When Cs₆OTe₂ [Fm3̄m] is calculated with HSE06, the calculated minimum direct band gap is 2.357 eV.

When MgOCl [C2/m] is calculated with r2SCAN+rVV10, the calculated minimum direct band gap is 3.806 eV.

We ran HSE06 on MgIn₂SeS₃ [P1] (+3.6% strain along the [100] axis, no transverse cell relaxation) and found that its calculated minimum direct band gap is 2.703 eV.

We ran r2SCANh on Ga₂AlB₃N₂P₄ [Cm] and found that its calculated minimum direct band gap is 1.000 eV.

We ran HSE06 on Ga₃AlPSb₃ [Cm] and found that its calculated minimum direct band gap is 0.724 eV.

When Cd6Se2TeS3 [P1] is calculated with LDA, the calculated minimum direct band gap is 0.448 eV.

When CaZn₅O₆ [P31m] is calculated with HSE06, the calculated minimum direct band gap is 2.928 eV.

We ran TASK on Tl₂SrPb₂Se₄ [C2/m] and found that its calculated minimum direct band gap is 1.968 eV.

We ran HSEsol on K₂NaAs [F4̄3m] and found that its calculated minimum direct band gap is 1.102 eV.

When Ti₂Pt₂PbSi [R3m] is calculated with HSE06, the calculated minimum direct band gap is 1.476 eV.

When CsRb₂BiF₆ [R3] (biaxial ε_∥ = -1%, (0001) plane) is calculated with HSE06, the calculated minimum direct band gap is 6.256 eV, the strain energy is 0.666 meV per atom and the mean in-plane normal stress in the tension-positive convention is -0.437 GPa.

When unstrained WSe2 (P63/mmc) is measured, the smallest direct gap is 1.69 eV (0 K, reflectance of the A exciton). When 2H-tungsten diselenide (+1.5% [112̄0] uniaxial strain) is calculated with r2SCAN+D3(BJ), the calculated minimum direct band gap is 1.531 eV.

As measured, ZnS (β, F-43m) has a band gap of 3.6 eV (0 K). We ran HSE06 on ZnS (zinc sulfide) [P3m1] and found that its calculated minimum direct band gap is 3.417 eV.

We ran HSE06 on MgCdHg2S4 [P3m1] (on the lattice of MgCdHg2Se4) and found that its calculated minimum direct band gap is 1.026 eV.

We ran DD-r2SCANH on Zn₄SSeTe₂ [Cm] (+3% strain along the [010] axis, no transverse cell relaxation) and found that its calculated minimum direct band gap is 1.539 eV.

When NiWF₆ [R3̄] is calculated with r2SCAN, the calculated minimum direct band gap is 0.675 eV.